First-principles data

When CsK2TlCl4 (P2/m, No. 10) (+0.5% (010) biaxial strain) is calculated with PBEsol0, the computed Eg (direct) is 5.683 eV and the median energy of optical excitations is 10.79 eV.
When fluorite-type AuIn2 (+0.75% axial strain in the [111] direction) is calculated with PET-MAD-S 1.6 (machine-learned potential), the atomic volume is 23.7 Å3/atom. Measurements on unstrained AuIn2 (Fm-3m) find a volume of 22.91 Å³/atom (diffraction).